Calculated properties

When HgCd3Se4 (P-43m) is calculated with DFT (r2SCAN) (remark: without LO-TO splitting), the highest Γ-point phonon frequency is 180 cm^-1.
When InVO4 (Cmcm) (+1.5% biaxial strain in the (100) plane) is calculated with DFT (r2SCAN) (remark: without LO-TO splitting), the highest Γ-point phonon frequency is 940 cm^-1. In the lab, unstrained InVO4 (Cmcm) shows a highest zone-centre phonon of 918 cm⁻¹ (Raman).